First-principles data

WMoS4 [P-6m2, no. 187] was studied in PBE0, where its calculated band gap equals 2.09 eV. Experiment gives WMoS4 (alloy, P63/mmc) a band gap of 1.4 eV (photoluminescence at ambient conditions).
Mn4InAlB4 [Cmmm, no. 65] (+0.75% shear, axes [001] and [100]) was studied in DFT-PBEsol, where its mean nearest-neighbor separation equals 2.019 Å, its distance from boron to the closest atom in its first coordination shell equals 1.715 Å and its d_max from B to its first coordination shell equals 1.763 Å.
Within MACE-MPA-0 (machine-learned potential), tetragonal SnTiO3 [P4mm, no. 99] (remark: doubtful: it relaxed to a cell whose proportions differ from the given one's by over 8%) is found to have a volume of 14.7 Å^3/atom.
Within WC, CoPd3 [P63/mmc, no. 194] (at a pressure of 4 GPa) is found to have a net magnetic moment μ of 0.78 Bohr magnetons per atom. Experiment gives CoPd3 (alloy, Fm-3m) at ambient pressure a saturation moment per atom of 0.85 μB (magnetic induction).
YScN2 [I41/amd, no. 141] was studied in DFT-PBE, where its shear modulus (VRH average) equals 119.2 GPa, its aggregate Young's modulus Y (VRH) equals 291.4 GPa, its second-order elastic constant C11 equals 334.8 GPa, its second-order elastic constant C12 equals 88.17 GPa, its second-order elastic constant C13 equals 93.71 GPa and its second-order elastic constant C33 equals 352.8 GPa.
Within optB86b-vdW, PbHfO2S [P4/mmm, no. 123] (at a pressure of 3 GPa) is found to have a volume of 16.9 Å^3/atom.
Within PBE+D3(BJ), indium monotelluride [P63/mmc, no. 194] ((0001) in-plane biaxial strain of -2.4%) is found to have a lowest zone-center optical phonon frequency (negative if imaginary) of 17.65 cm^-1.
Mg3STe2 [P3m1, no. 156] was studied in DFT-PBEsol, where its ΔHf equals -0.96 eV per atom.